Co₃Pd (space group R3̄m) (-2% (0001) biaxial strain) was studied in DFT (PBEsol), where its mean density of states in a window of roughly ±0.2 eV centred on EF equals 1.078 states/eV per atom, its average vF equals 3.145 10⁵ m/s, its spin polarization near the Fermi level equals -69.38 %, its maximum atom-resolved spin moment equals 1.718 μ_B, its strain energy Es equals 14.98 meV/atom and its direction-averaged in-plane stress σip (positive for tension) equals -10.85 GPa. TaWS₃Se (space group P3m1) was studied in DFT-LDA, where its mean atomic volume equals 18.2 Å^3/atom. Within PET-OMAD-S+D3(BJ) (machine-learned potential), ordered AlSe₀.₈₇₅S₀.₁₂₅ (space group Pm) is found to have a bulk modulus of 37 GPa. Within DFT (PBEsol), NiMn (space group P4/mmm) (+1.5% [001] uniaxial strain) is found to have a mean atomic volume of 11.0 Å^3/atom. In the lab, unstrained NiMn (P4/mmm) shows a volume of 11.89 Å³/atom (diffraction).